Simulation summary

Task: estimate the r2SCAN result for CsOsF₆ (cesium hexafluoroosmate(V)) (R3̄) (remark: doubtful: two programs disagree under PBEsol).
Answer: atomic volume 18 Å3/atom

Q: What does PBEsol give for MgSc2Zn (Cmmm)?
A: The atomic volume is 20 Å3/atom.

Q: What does MACE-MPA-0 (machine-learned potential) give for LiLa₂TaS₄O₂ (P1)?
A: The atomic volume is 21 Å3/atom.

Q: What does MACE-MPA-0 (machine-learned potential) give for Ti₃MoN₂ (Imma)?
A: The atomic volume is 12 Å3/atom.

Task: estimate the PET-OMat-S (machine-learned potential) result for B₃P₂Sb (Imm2).
Answer: atomic volume 14 Å3/atom

Task: estimate the PBEsol result for TiGeO₄ (Cmmm) (at p = 5 GPa).
Answer: atomic volume 10 Å3/atom

Task: estimate the LDA result for Ta2WNi (P4/mmm).
Answer: atomic volume 15 Å3/atom

Task: estimate the vdW-DF3-opt2 result for KCo2P2 (I4/mmm).
Answer: atomic volume 17 Å3/atom

Q: What does PBEsol give for Sr₂AlO₃H (I4mm) (at p = 12 GPa)?
A: The atomic volume is 12 Å3/atom.

Q: What does PBEsol give for NbFeCoSi (F4̄3m)?
A: The atomic volume is 12 Å3/atom.

Task: estimate the r2SCAN result for Ba₂AgCuS₄ (P4/mmm).
Answer: atomic volume 25 Å3/atom

Task: estimate the LDA result for LaYCuZn (F4̄3m).
Answer: atomic volume 22 Å3/atom

Q: What does BEEF-vdW give for Ti₄MoCu₃ (P4/mmm)?
A: The atomic volume is 15 Å3/atom.

Q: What does HSE06 give for CdO (cadmium oxide) (Fm3̄m) (+1.2% (001) biaxial strain)?
A: The atomic volume is 13 Å3/atom.
In experiments on unstrained CdO (Fm-3m), the volume is 12.94 Å³/atom (diffraction).

Q: What does HSE06 give for Co₃Ga (I4/mmm) (remark: doubtful)?
A: The atomic volume is 12 Å3/atom.

Q: What does rev-vdW-DF2 give for Hf₃S₃Se₂Te (P3m1)?
A: The atomic volume is 24 Å3/atom.